Calculated properties

orthorhombic LaScO3 in Pnma, +2.4% uniaxial strain along [010], other dimensions held
functional: r²SCAN
remark: without LO-TO splitting
maximum zone-center phonon frequency (no LO-TO splitting): 650 1/cm

Hf2SnSSe5 in No. 8, +2% uniaxial strain parallel to [010]
functional: r²SCANh
computed direct band gap: 1.205 eV

barium triselenide (BaSe3) in No. 113
functional: PET-OMat-S (machine-learned potential)
average κL at 300 K: 0.576 W/mK
lattice thermal conductivity perpendicular to the c axis at 300 K: 0.563 W/mK
lattice thermal conductivity κL along c at 300 K: 0.601 W/mK
κl,avg (300 K, no isotope scattering): 0.577 W/mK
experiment: thermal conductivity = 1.07 W/(m K) (polycrystal, 295 K, total thermal conductivity of a semiconductor)

ScZr4Zn in No. 65
functional: PBEsol
formation energy from the elements: -0.1 eV atom⁻¹

RuGe2 in No. 12, pressurized to 20 GPa
functional: PET-OMAD-S (machine-learned potential)
remark: without LO-TO splitting
maximum zone-center phonon frequency (no LO-TO splitting): 393 1/cm

SnTi3C2Ge2 in Pmm2
functional: r²SCAN
remark: doubtful: it relaxed to a cell whose proportions differ from the given one's by over 8%
cell volume per atom: 19 Å^3/atom

ZrNbAlC in No. 187
functional: LDA
formation energy from the elements: -0.7 eV atom⁻¹

ordered Zn0.5Hg0.5S in No. 31, under biaxial strain of +1.5% in the (001) plane, other dimensions fixed
functional: HSE06
remark: without LO-TO splitting
maximum zone-center phonon frequency (no LO-TO splitting): 313 1/cm